Simulation summary

| formula | symmetry | system | method | V/N [A^3/atom] | measured |
|---|---|---|---|---|---|
| CuSbAs2 | #122 | (001) in-plane biaxial strain of -3% | r2SCAN | 23.5 | - |
| ordered Hf0.5Ti0.5As0.5Sb0.5 | #156 | P3m1 site ordering, fraction of unlike pairs = 38% | PBEsol | 20.0 | - |
| Al7LiSr2 | #115 | - | r2SCAN | 22.3 | - |
| LaBr3 | #148 | - | LDA | 37.6 | LaBr3 (P63/m): volume = 30.98 Å³/atom (diffraction) |
| Ta2VSnSe8 | P3m1 | -3% uniaxial strain along [11-20] | r²SCAN+rVV10 | 22.8 | - |
| spinel Ni2GeO4 | - | - | PBEsol | 9.8 | - |
| Na2BaIrO4 | I-4m2 | - | HSE06 | 15.6 | - |
| ZnSr2GeN | #11 | - | vdW-DF2 | 25.2 | - |
| SrAg3 | Pmmn | - | SOGGA | 23.1 | - |
| In2SiSTe2 | P3m1 | - | PET-MAD-S 1.6 (machine-learned potential) | 26.9 | - |
| orthorhombic GeTe | - | pressure: 2 GPa | r²SCAN+rVV10 | 25.3 | GeTe (Fm-3m) at ambient pressure: volume = 27.16 Å³/atom (diffraction) |
| CuUAs2 | #129 | (001) in-plane biaxial strain of +1.5% | MACE-MPA-0 (machine-learned potential) | 19.0 | - |
| BiNaS2 | #6 | - | PET-OMAD-S (machine-learned potential) | 23.5 | - |
| Sc6As4TeS | C2/m | -1% uniaxial strain along [001] | PET-MAD-S 1.6 (machine-learned potential) | 20.7 | - |
| PtPd4Mg5 | #123 | - | r2SCAN | 15.6 | - |
| GaAuS2 | #122 | - | HSE06 | 21.2 | - |